Computed values

| crystal | symmetry | case | measured | theory | calculated Eg^dir [eV] |
|---|---|---|---|---|---|
| Bi3InTe6 | Cmc21 | (010) surface, 7.6 Å film | - | HISS | 1.565 |
| discandium trisulfide | C2/c | (010) surface plane, 10.8-Å-thick slab | bulk Sc2S3 (Fddd): band gap 2.8 eV | HSE06 | 2.698 |
| ZnSe | R3m | (11-20) surface, 6.0 Å film | bulk ZnSe (F-43m): band gap 2.82 eV | HISS | 3.506 |
| NaH3ZnO3 | P42bc | - | - | HSEsol | 5.052 |
| ZnO | Pbca | (100) surface, 8.2 Å film | bulk ZnO (P63mc): band gap 3.25 eV | vdW-DF2 | 1.229 |
| SrPtH4 | Immm | (001) surface plane, 3.5-Å-thick slab | - | HSE06 | 2.661 |
| ScAlN2 | P4/nmm | (001) surface, 8.4 Å film | - | HSEsol | 1.843 |
| Na4LiI5 | Immm | (100) surface plane, 6.7-Å-thick slab | - | r2SCAN | 3.701 |